First-principles data

Boltzmann equation in r2SCAN+rVV10 predicts that β-NaFeO2-type lithium thiogallate has a proportion of κ_L due to wave-like phonon tunnelling at room temperature (Boltzmann equation, r2SCAN) of 1.20 %, a highest-to-lowest directional ratio of lattice thermal conductivity κ_l at room temperature obtained by solving the BTE with r2SCAN force constants of 1.24, a lowest directional κ_L at room temperature (r2SCAN, phonon BTE) of 10.55 W m⁻¹ K⁻¹, a r2SCAN BTE mode-averaged phonon linewidth normalized by frequency at room temperature of 0.84 % and a mean κ_lat at room temperature obtained by solving the phonon Boltzmann equation with r2SCAN force constants of 11.69 W m⁻¹ K⁻¹. In experiments on it, the thermal conductivity is 10.06 W/(m K) (along c, 296.6 K, laser flash).